First-principles data

hybrid DFT (HSE06) gives InAsS4 (space group I-4) (on the lattice of InPS4) a calculated direct gap Eg,dir of 3.398 eV.
hybrid DFT (HSE06) gives wurtzite indium phosphide (space group P6_3mc) (uniaxial strain ∥ [1-100]: +1.5%) a calculated direct gap Eg,dir of 1.368 eV. Experiment gives InP (P63mc) a band gap of 1.42 eV (nanostructure, 300 K, photoluminescence).
evGW0@r2SCAN gives Sr2Ca4TeSe5 (space group C2) a calculated direct gap Eg,dir of 4.341 eV.
DD-r2SCANH gives Ba2SrH3O3Br3 (space group R3) (uniaxial strain ∥ [11-20]: -1%) a calculated direct gap Eg,dir of 7.152 eV.